Simulation summary

crystal  space group  system  method  volume [Å³/atom]  measured
VZnGa2  I-4m2  +1.2% uniaxial strain along [001]  PET-MAD-S 1.6 (machine-learned potential)  14.2  -
orthorhombic Fe₂Nb₃V₃  Fmmm  Fmmm atomic arrangement with 75% mixed pairs  PET-OMat-S (machine-learned potential)  14.5  -
orthorhombic GaSb₃SnZn  Imm2  -  HSE06  30.9  -
orthorhombic CoFeNi₈  Cmmm  -  PBEsol  10.4  -
NbIrCo2  Amm2  -2% uniaxial strain along [010]  PBEsol  12.6  -
rhombohedral S  R-3  +2.25% biaxial strain in the (0001) plane  HSE06+D3  26.9  unstrained S (R-3): volume 24.10 Å³/atom (diffraction)
rhombohedral Al₄As₄B₃P₃  R3m  uniaxial [0001] strain of +0.75%  PBEsol  17.9  -
monoclinic NbO₈ScTaY  P2  uniaxial [100] strain of +3%  PBEsol  11.9  -
monoclinic InNi₃Sn₃  Cm  -  PBEsol  17.4  -
tetragonal CoNiPd₂  I4/mmm  -  PET-OMat-S (machine-learned potential)  13.2  -
orthorhombic ordered In₀.₂₅Al₀.₇₅P₀.₇₅As₀.₂₅  Pmm2  -  LDA  21.7  -
Fe7Co5PtNi  P4mm  -  r2SCAN  11.8  -
cubic Bi₂Ca₆O  Fm3̄m  -  r2SCAN  27.4  -
stannite Cu₂HgS₄Sn  -  -  PBEsol  21.0  -
cubic Ba₃GaO  Pm3̄m  -  LDA  30.0  -
tetragonal AuFeGa₂Rh₄  P4/mmm  under biaxial strain of -1.5% in the (001) plane  PBEsol  13.7  -
tetragonal LiRbSe  P4/nmm  uniaxial [100] strain of +2.4%  PBEsol  26.1  -
tetragonal CaNNi  P4/mmm  uniaxial [001] strain of +1.6%  MACE-MPA-0 (machine-learned potential)  15.1  unstrained CaNNi (P42/mmc): volume 14.98 Å³/atom (diffraction)
rhombohedral Hf₂Mo₂N₇Ti₃  R3m  -  PBEsol  10.1  -
hexagonal AuPd₅Sn₃  P6₃/mcm  2.5 GPa  r2SCAN  16.9  -
cubic CdInLi₂  Fm3̄m  -  LDA  16.8  -
trigonal Ba₂InMg₆  P3̄m1  -  WC  29.5  -
Fe2C  I4/mcm  -  PBEsol  8.5  -
orthorhombic AgCuGa₃Ni₃  Pmm2  12 GPa  PBEsol  12.1  -